Calculated properties

antifluorite magnesium germanide / PET-OMat-S (machine-learned potential) / average volume per atom: 22.0 A^3/atom
CaFeMnP2 (I-4m2, No. 119), (100) slab, film 5.7 angstroms in thickness / PBEsol (remark: doubtful) / DOS within ~0.2 eV of EF: 1.294 states/eV per atom
NaScN2I2 (P4/mbm), S substituting for I, 12.5% S / PBE / DOS within ~0.4 eV of EF: 0.426 states/eV per atom
Sr2ZrTiO6 (I4/m), (100) surface, 8.4 Å film / PBE / conduction band minimum below the vacuum level: 2.75 eV
O7Sb2Si (P6_3/m, No. 176) / r2SCAN / average volume per atom: 14.5 A^3/atom
Cs2FI (R-3m, No. 166), (11-20) slab, film 4.8 angstroms in thickness / PBE / E_vac − E_VBM: 5.12 eV
AlC2V (P6_3mc, No. 186), (11-20) slab, film 4.9 angstroms in thickness / PBEsol / average nearest-neighbor distance: 1.872 Å / slab thickness between the outermost nuclei: 3.427 Å / shortest interatomic contact: 1.813 Å
ordered Ge0.75Si0.25 (P6_3mc, No. 186), (10-10) slab, slab thickness 3.4 Å, H-passivated / PBE+D3(BJ) / theoretical lowest direct bandgap: 1.802 eV
ordered YSc0.5In0.5N2 (R-3m, No. 166) / PET-OMAD-S (machine-learned potential) / bulk modulus B: 168 GPa
O4TaTi (Cmmm, No. 65), (010) slab, film 3.4 angstroms in thickness / PBE / maximum site-projected spin moment: 0.791 Bohr magnetons
Al4CuNi (P3m1, No. 156), Si_{Al} defect (next to 3 Ni), 1 out of 16 / r2SCAN / cell parameter a: 2.754 Å / lattice constant c: 12.50 Å / mean distance between the dopant and its 3 nearest neighbours: 2.373 Å / per-atom volume change ΔV/V0: -0.803 %
C54 titanium disilicide, (001) slab, film 4.3 angstroms in thickness / PBE / electron work function: 3.94 eV [expt.: TiSi2 (Fddd): work function = 3.95 eV]
w-boron nitride (P6_3mc, No. 186) / PBEsol / average volume per atom: 5.9 A^3/atom [expt.: BN (F-43m): volume = 5.91 Å³/atom (diffraction)]
AlAsGa2P2 (P3m1, No. 156) / PBE+SOC / directional harmonic mean hole mass ⟨1/mh*⟩⁻¹: 0.245 m₀
In6Al5GaP10As2 (P1) / PBE / average distance from Al to its 4 nearest neighbors: 2.413 Å
OP2Zr6 (C2/m, No. 12), V_{P}^0 defect, 27-atom host supercell / PBE / DOS within ~0.4 eV of EF: 0.738 states/eV per atom
YNbO4 (yttrium niobate) (P2_1, No. 4), (001) slab, film 10.6 angstroms in thickness / PBEsol (remark: doubtful) / conduction band minimum below the vacuum level: 1.15 eV
ordered GeS0.2Se0.4Te0.4 (Cm, No. 8), (010) slab, film 4.0 angstroms in thickness / HSE06 / E_vac − E_VBM: 5.23 eV
SSeTa (R3m, No. 160), two-dimensional crystal, 1L / PBE+D3(BJ) / average nearest-neighbor distance: 2.514 Å / thickness between the outermost atoms: 3.247 Å / cell parameter a: 3.374 Å
ordered Hf0.5Zr0.5O2 (P-4m2, No. 115), N_{O} defect (10-fold site), doped with 12.5% nitrogen / LDA / theoretical largest gap near EF: 1.796 eV / theoretical highest occupied to lowest unoccupied eigenvalue gap: 0.046 eV
B1 barium oxide, V_{O}^0 defect, 32-atom host supercell / r2SCAN / mean radial displacement of the defect's first coordination shell (positive outward): 0.117 Å / maximum host-atom displacement Δr_max: 0.117 Å
HfPtS2Se2 (Imm2), (110) surface, 10.6 Å film / RPBE / conduction band minimum below the vacuum level: 5.31 eV
Hf2O8TiV (Cmm2, No. 35) / PBE / maximum site-projected spin moment: 0.754 Bohr magnetons
ordered GaP0.2As0.4Sb0.4 (Imm2, No. 44), (100) slab, film 6.3 angstroms in thickness / r2SCAN / conduction band minimum below the vacuum level: 4.61 eV